DFT results

EuAl2Si2 (space group P-3m1); PBE; density 4.083 g/cm3; mean NN distance 2.627 angstrom; lattice constant a 4.192 angstrom; c 7.003 angstrom; avg. NN distance at the Eu site (6 neighbors) 3.049 angstrom; vs experiment: a = 4.181, c = 7.259 Å (293 K, diffraction)
Y$_2$Ni$_{12}$P$_7$ (space group P-6); PBE; magnetic moment 0.00 μ_B/atom
MgSn$_5$O$_6$ (space group P4mm); r²SCAN+D3(BJ); conduction-band effective mass 0.37 m_0
tiemannite (HgSe); PBEsol; density 7.998 g/cm3; mean NN distance 2.661 angstrom; lattice constant a 6.146 angstrom; shortest interatomic distance involving Hg 2.661 angstrom; vs experiment: density 8.25 g/cm³ (sphalerite), a = 6.084 Å (zincblende, 298 K)
MgLu$_2$O$_4$ (space group I4/mmm), external pressure of 3 GPa; PBE (remark: doubtful; without LO-TO splitting); top zone-centre optical mode 878 1/cm
ordered Cd$_{0.5}$Zn$_{0.5}$Se (space group P3m1); PBEsol; elastic stiffness c33 109.7 GPa; elastic stiffness c44 16.75 GPa; ν$_H$ 0.344; aggregate compressional wave velocity V$_P$ 3.863 km s⁻¹; polycrystalline shear wave velocity 1.885 km s⁻¹; θ$_D$ from the mean sound velocity 215.0 K
Li$_2$TaNbO$_6$ (space group C2/m); PBEsol (remark: doubtful: it includes the strain energy of another functional's geometry); formation energy -2.63 eV/atom
HfO$_2$ (space group P4$_2$/nmc), (110) biaxial strain, ε = +2%; WC; lowest optical-branch frequency at the BZ center (negative for an imaginary mode) 29.28 1/cm
cubic SrHfO$_3$; GW (G0W0 from PBE); calculated energy gap 5.43 eV; vs experiment: band gap 6.1 eV (cubic perovskite)
ferroelectric LiTaO$_3$; PBE; volume per atom 10.7 Å^3/atom; vs experiment: volume 10.56 Å³/atom (diffraction)
arsenopyrite FeAsS, (100) biaxial strain, ε = -1.5%; PET-OMat-S (machine-learned potential); strain energy 8.047 meV per atom; average in-plane stress (σ$_{xx}$ + σ$_{yy}$)/2 (tensile > 0) -6.142 GPa
Cr$_2$Te$_3$ (space group P-31c), (0001) biaxial strain, ε = +3%; CHGNet 0.3.0 (machine-learned potential); volume per atom 26.2 Å^3/atom; vs experiment: unstrained Cr2Te3 (P-31c): volume 24.27 Å³/atom (diffraction)
Pb$_2$HfZrO$_6$ (space group P4/mmm), external pressure of 2 GPa; PBEsol; calculated energy gap 2.37 eV
CuMn$_2$BiTe$_4$ (space group Cm); PBE; minimum first-shell coordination distance d$_{min}$ of Bi 2.986 angstrom; longest Bi bond length in the first coordination shell 3.123 angstrom
β-FeB, (001) biaxial strain, ε = +1%; r2SCAN; magnetic moment 0.99 μ_B/atom; vs experiment: unstrained FeB (Pnma): saturation moment per atom 0.56 μB (extrapolated to 0 K)
Ta$_3$S$_5$Te, nanosheet, biaxial strain ε$_∥$ = +2%; PBE; calculated energy gap 0.00 eV
Ge$_4$SSe$_2$Te (space group Pm), (001) biaxial strain, ε = +1.5%; rVV10 (remark: without LO-TO splitting); top zone-centre optical mode 275 1/cm
CoSe (space group P6$_3$/mmc), external pressure of 3 GPa; PBEsol; lattice constant a 3.529 angstrom; c 5.074 angstrom; density 8.370 g/cm3; mean NN distance 2.400 angstrom; shortest interatomic distance involving Co 2.400 angstrom; vs experiment: CoSe (NiAs type, P63/mmc) at ambient pressure: a = 3.61, c = 5.28 Å (composition may deviate from nominal), density 7.65 g/cm³
Mg$_4$GeSiO$_8$ (space group P3m1); rev-vdW-DF2; conduction-band effective mass 0.40 m_0
InGaZnO$_4$ (space group R3m), -1.5% [11-20] uniaxial strain; PBEsol; strain energy 1.357 meV per atom; uniaxial stress σ (positive in tension) -2.423 GPa
α-GeTe, (11-20) biaxial strain, ε = +1.6%; HSE03; calculated energy gap 0.45 eV; vs experiment: unstrained GeTe (R3m): optical gap 0.8 eV (crystalline, approximate absorption edge, probably Burstein-shifted above the true gap)
BaSrZr$_2$Se$_6$ (space group P-6m2), keeping the BaSrZr$_2$S$_6$ lattice; PBE; mean NN distance 2.800 angstrom; avg. NN distance at the Se site (2 neighbors) 2.645 angstrom
Cs$_2$SnI$_6$ double perovskite; WC (remark: without LO-TO splitting); top zone-centre optical mode 164 1/cm
Fe$_2$AsCl, nanosheet, uniaxial ε = +1.6% along the shortest lattice translation; PBE (remark: doubtful); WF 5.21 eV
YAlN$_2$ (space group P3m1); r2SCAN; calculated energy gap 2.36 eV
Pt3SeS5, sheet, +2.25% biaxial strain in its plane; PBE; strain energy 11.96 meV per atom; avg. in-plane σ$_{2D}$ (tension > 0) 2.258 N/m
YSb$_3$Te$_6$, nanosheet, keeping the BiSb$_3$Te$_6$ lattice; PBEsol; calculated minimum vertical band gap 1.110 eV
WMoS$_2$Se$_2$ (space group P3m1), (0001) biaxial strain, ε = -1.5%; LDA; strain energy 7.251 meV per atom; average in-plane stress (σ$_{xx}$ + σ$_{yy}$)/2 (tensile > 0) -4.383 GPa
H$_4$NF phase I, (0001) biaxial strain, ε = +0.5%; LDA; lattice constant a 4.363 angstrom; c 6.990 angstrom; density 1.067 g/cm3; mean NN distance 1.148 angstrom; minimum first-shell coordination distance d$_{min}$ of H 1.059 angstrom; longest H bond length in the first coordination shell 1.060 angstrom; vs experiment: unstrained H4NF (hexagonal, P63mc): density 1.009 g/cm³; unstrained H4NF (wurtzite, P63mc): a = 4.439, c = 7.163 Å (X-ray diffraction)
HfSSe (space group Pm), (001) biaxial strain, ε = -0.5%; MACE-MPA-0+D3(BJ) (machine-learned potential); volume per atom 22.5 Å^3/atom
ordered Hf$_{0.5}$Zr$_{0.5}$S$_2$ (space group Cmmm), external pressure of 4 GPa; PBEsol (remark: doubtful: the gap is so narrow that the bands may be crossed or inverted); calculated minimum vertical band gap 0.147 eV
Ru$_3$Ir (space group Pmm2); r2SCAN; longest Ir bond length in the first coordination shell 2.719 angstrom